Simulation summary

## BiSbS3, two-dimensional (2D) nanosheet
HSE06@PBE results
calculated smallest direct gap: 1.391 eV

## TaN (tantalum(III) nitride) [I41md]
PBE results
volume: 10.8 Å³ per atom
experiment: TaN (P6/mmm): volume = 11.31 Å³/atom (diffraction)